{"formula": "HgPb2SeTe2", "sg": "#44", "xc": "HSE06", "volume [Å³/atom]": 30.8}
{"formula": "AgBr4Cu2", "sg": "#82", "case": "on the lattice of AgCu2I4", "xc": "HSE06", "theoretical band gap [eV]": 0.00}
{"formula": "Al4As2NP", "sg": "#111", "xc": "HSE06", "volume [Å³/atom]": 18.4}
{"formula": "NbW3CN3", "sg": "Pmm2", "xc": "PBEsol", "density of states within about 0.2 eV of the Fermi level [states/eV per atom]": 0.385, "shear modulus (Hill average) [GPa]": 231.5, "Young's modulus (Hill average) [GPa]": 580.1, "Poisson's ratio (Hill average)": 0.253, "longitudinal speed of sound in a polycrystal [km/s]": 7.029, "transverse speed of sound in a polycrystal [km/s]": 4.044}
{"formula": "Al2BP3", "sg": "#119", "case": "+4.5% shear strain between [001] and [110]", "xc": "r2SCAN", "lowest optical phonon at the zone centre (negative if imaginary) [cm⁻¹]": 135.2, "mean lattice thermal conductivity at 300 K [W/(m K)]": 44.53, "lattice thermal conductivity across the c axis at 300 K [W/(m K)]": 47.72, "mean lattice thermal conductivity at 300 K with a single isotope of each element [W/(m K)]": 44.91}
{"formula": "Bi2GeTe4", "sg": "#160", "xc": "r2SCAN+rVV10", "remark": "without LO-TO splitting", "highest zone-center phonon [cm-1]": 178, "experimental value": "Bi2GeTe4 (R-3m): highest zone-centre phonon 152 cm⁻¹ (single crystal, 300 K, Raman scattering)"}
{"formula": "CuAlS2", "sg": "P63/mmc", "case": "+1.2% uniaxial strain along [11-20]", "xc": "PBEsol", "energy relative to the unstrained cell [meV/atom]": 0.736, "uniaxial stress, positive in tension [GPa]": 1.147}
{"formula": "PbSe2Zn", "sg": "#160", "xc": "r2SCAN+rVV10", "theoretical smallest direct gap [eV]": 1.544}